HfB2O5 (P21/c): theory against experiment

Bulk modulus. Calculations give 240 GPa with hybrid DFT (HSE06), 218 GPa with DFT (PBE), 241 GPa with PBE0, 232 GPa with DFT (PBEsol), 222 GPa with revPBE+D3, 232 GPa with vdW-DF-cx, 222 GPa with PET-MAD, Reuss's bound at 300 K, on a structure that the potential relaxed and DFT didn't, 250 GPa with HSEsol, 225 GPa with PBE+D3, 204 GPa with RPBE, 240 GPa with DFT (r2SCAN), 247 GPa with DFT (LDA), 254 GPa with r2SCAN0 and 232 GPa with vdW-DF3-opt2. In the lab it is 223 GPa (single crystal, synchrotron single-crystal X-ray diffraction in a diamond anvil cell).